{"compound": "GaAl3B2N6", "space_group": "No. 8", "method": "PBE", "unit-cell edge length a [Å]": 10.95, "lattice constant b [Å]": 2.953, "c lattice constant [Å]": 6.996, "crystal density [g/cm^3]": 3.879, "average nearest-neighbour interatomic distance [Å]": 1.719, "β (conventional cell) [degrees]": 104.2}
{"compound": "Cd4Mg2S3Se3", "space_group": "No. 164", "system": "Ag(Cd) defect (next to 3 S and 3 Se), x_Ag = 25%", "method": "r2SCAN", "unit-cell edge length a [Å]": 3.854, "c lattice constant [Å]": 19.09, "average nearest-neighbor distance at the 6-coordinate dopant site [Å]": 2.739, "relative variation of the volume per atom [%]": -1.483}
{"compound": "AlP (aluminum monophosphide)", "space_group": "No. 44", "system": "(110) biaxial strain, ε∥ = -1%", "method": "PBEsol", "unit-cell edge length a [Å]": 3.830, "lattice constant b [Å]": 3.891, "c lattice constant [Å]": 5.416}
{"compound": "LaFe2Ge2", "space_group": "I4/mmm", "method": "PBE", "unit-cell edge length a [Å]": 4.143, "c lattice constant [Å]": 10.18, "crystal density [g/cm^3]": 7.527, "average nearest-neighbour interatomic distance [Å]": 2.535, "shortest interatomic distance d_min [Å]": 2.354, "measured": "a = 4.11, c = 10.581 Å (CeAl2Ga2 type)"}
{"compound": "tetragonal WSi2", "space_group": "I4/mmm", "system": "As substituting for Si, 25% As", "method": "PBE", "unit-cell edge length a [Å]": 3.263, "c lattice constant [Å]": 8.052, "average nearest-neighbor distance at the 10-coordinate dopant site [Å]": 2.680, "relative variation of the volume per atom [%]": 4.461}
{"compound": "ThNi2Ge2", "space_group": "No. 139", "system": "+0.75% biaxial strain in the (001) plane, indexed on the ordered cell", "method": "PBEsol", "unit-cell edge length a [Å]": 4.165, "c lattice constant [Å]": 9.523, "measured": "unstrained ThNi2Ge2 (I4/mmm): a = 4.161, c = 9.677 Å (X-ray powder diffraction)"}
{"compound": "W2SSe3", "space_group": "No. 156", "method": "PBE+D3(BJ)", "unit-cell edge length a [Å]": 3.247, "c lattice constant [Å]": 12.63}
{"compound": "YNbO4 (yttrium orthoniobate)", "space_group": "No. 65", "method": "PBE", "unit-cell edge length a [Å]": 6.931, "lattice constant b [Å]": 7.163, "c lattice constant [Å]": 3.236, "crystal density [g/cm^3]": 5.081, "average nearest-neighbour interatomic distance [Å]": 2.030, "mean interatomic distance between niobium and its 6 nearest neighbouring atoms [Å]": 2.022, "measured": "YNbO4 (β-fergusonite, C2/c): density 5.57 g/cm³ (calculated from cell)"}